DFT (r2SCAN) predicts that DyCuIn [P$\bar{6}$2m, no. 189] (remark: 4f moments left out) has a total magnetic moment per atom of 0.0 μB/atom.

DFT (r2SCAN) gives a (10$\bar{1}$0) slab of BaNi$_2$Al$_3$ [P6/mmm, no. 191] (no spin) a surface formation energy of 0.9 J/m^2.

DFT (PBEsol) predicts that interstitial F in MgZr4N5 [I4/m] has a binding energy E$_b$ of one inserted F atom of 0.22 eV, a relaxation volume Ω$_{rel}$ of an interstitial fluorine atom of 10.9 Å3 and a change in total magnetic moment of the cell on adding one F atom of 0.00 μB.

DFT (r2SCAN) gives NaBiO$_2$ [C2/c, no. 15] a shear modulus of 25 GPa and a Young's modulus E of 63 GPa.

DFT (r2SCAN) predicts that TiTaN [P3m1, no. 156] has a formation energy per atom of -1.3 eV atom⁻¹.

DFT (r2SCAN) gives Li2Mn3O7 [P-1] a density of 4.12 g cm⁻³, a ΔE vs. competing phases of 17 meV/atom and an E$_{coh}$ per atom of 4.86 eV atom⁻¹.

DFT (r2SCAN) gives Zn5Al4 [I4/mmm] an average volume per atom of 15 A^3/atom.

r2SCAN+U gives NiAsO$_3$ [P$\bar{3}$1m, no. 162] an average surface energy γ$_{avg}$ of the Wulff particle of 0.81 J/m^2, a relative area of the most exposed facet family in the Wulff construction of 42 %, an equilibrium crystal shape (ECS) flatness of 1.06, an elongation of the equilibrium crystal habit of 1, a degree of sphericity of the equilibrium crystal habit of 0.91 and a 5 nm particle formation energy of -1.223 eV atom⁻¹.

r2SCAN+rVV10 predicts that a (110) slab of Ca$_7$Ga$_3$N$_2$ [Cmmm, no. 65] has a surface formation energy of 0.8 J/m^2.

DD-r2SCANH with spin-orbit coupling gives Cu7AgP16 [P1] a calculated electronic band gap of 1.3 eV.

the study of a defect (r2SCAN, along one configuration coordinate) predicts that a Bi-for-S substitution (Bi$_{S}$) in Cd$_4$ZnS$_5$ [R3m, no. 160] has a full width at half-maximum (FWHM) of the defect-related PL band at 300 K of 0.35 eV and a HR factor of the defect of 16.2.

r2SCAN+rVV10 predicts that Hg8Zn3MnTe12 [P1] has a density of 7.20 g cm⁻³, a ΔE vs. competing phases of 8 meV/atom and an E$_{coh}$ per atom of 2.13 eV atom⁻¹.

DFT (r2SCAN) gives a (101) slab of chalcopyrite BeSiAs$_2$ a surface formation energy of 1.1 J/m^2.

the study of doping limits (r2SCAN, against HSE06's band edges) gives AgZnGaTe$_3$ [I$\bar{4}$2d, no. 122] a p-type pinning level E$_{pin}$ − E$_{VBM}$ of 0.11 eV and an n-type doping limit below the conduction band minimum of 0.52 eV.

r2SCAN+rVV10 predicts that MoGa$_{15}$Si$_8$Te$_8$ [C2, no. 5] has a calculated electronic band gap of 0.1 eV.

r2SCANh gives arsenopyrite FeAsS a calculated electronic band gap of 1.4 eV. Measurements on it find a band gap of 0.78 eV.

DFT (r2SCAN) predicts that H at an interstitial site (H$_{i}$) in CaCu$_6$O$_8$ [Fm$\bar{3}$m, no. 225] has a binding energy E$_b$ of one inserted H atom of 0.96 eV, a relaxation volume Ω$_{rel}$ of an interstitial hydrogen atom of 7.5 Å3 and a change in total magnetic moment of the cell on adding one H atom of 0.83 μB.

HSE06+D3 predicts that CdIn$_4$Sb$_4$Se [Cm, no. 8] has an average volume per atom of 32 A^3/atom.

r2SCANh predicts that Sr$_{16}$TiGe$_{15}$O$_{48}$ [Fm$\bar{3}$m, no. 225] (no spin) has an average volume per atom of 11 A^3/atom.

DFT (PBEsol) gives LaSnBi [Cmcm] a shear modulus of 34 GPa and a Young's modulus E of 85 GPa.

DFT (r2SCAN) gives TaMn$_3$Pt$_{12}$ [P4/mmm, no. 123] (remark: the magnetic order is undecided) a total magnetic moment per atom of 0.9 μB/atom.

DFT (r2SCAN) gives Ba$_2$InOsO$_6$ [Fm$\bar{3}$m, no. 225] a shear modulus of 87 GPa and a Young's modulus E of 220 GPa.

r2SCAN+U gives cubic CsMnF3 [Pm-3m] a maximum on-site magnetic moment of 4.31 μB, a magnetization of 0.00 T and an E(lowest non-FM order) − E(FM) of -22 meV per magnetic atom. When CsMnF3 (Pm-3m) is measured, the ordered moment is 4.77 μB (for Mn, 10 K, neutron powder diffraction).

DFT (r2SCAN) predicts that a (310) slab of Mg$_{15}$ZnS$_{16}$ [Im$\bar{3}$m, no. 229] has a surface formation energy of 0.7 J/m^2.

DFT (r2SCAN) predicts that a neutral vacant Co site (Va$_{Co}$) in CoPt$_8$ [I4/mmm, no. 139] has a ΔM$_{tot}$ per vacancy of -4.39 μB.

DFT (r2SCAN) gives Y$_{15}$ZrSi$_{16}$ [Cmm2, no. 35] an average volume per atom of 21 A^3/atom.

DFT (r2SCAN) predicts that a (110) slab of pyrochlore Ho$_2$Sn$_2$O$_7$ has a surface formation energy of 2.2 J/m^2.

r2SCAN+rVV10 gives RbAuS3 [C2/c] a density of 4.69 g cm⁻³, a ΔE vs. competing phases of 34 meV/atom and an E$_{coh}$ per atom of 3.30 eV atom⁻¹.

DFT (r2SCAN) gives LiTl [Pm-3m] a shear modulus of 18 GPa and a Young's modulus E of 45 GPa.

hybrid DFT (HSE06) gives Cu$_2$MgSiTeSe$_3$ [Cm, no. 8] a calculated lowest direct bandgap of 1.81 eV, a calculated electronic band gap E$_g$ with SOC included of 1.73 eV, a density of 4.78 g cm⁻³ and a ΔE vs. competing phases of 23 meV/atom.

the study of a defect in DD-RSH-CAM (with r2SCAN's lattice and size correction) predicts that interstitial Ag in 2H-SiC [P63mc] has a depth of the defect donor level below the conduction band edge (DD-RSH-CAM functional) of 0.94 eV, a DD-RSH-CAM acceptor transition level of the defect relative to the valence band maximum of 2.66 eV and a min(E$_T$ − E$_V$, E$_C$ − E$_T$) for the deepest defect level in DD-RSH-CAM of 0.94 eV.

a fit to the RPA's screening (on r2SCAN's bands) gives Cs$_2$MgTe$_2$ [Ibam, no. 72] an inverse screening radius of 1.09 Å⁻¹.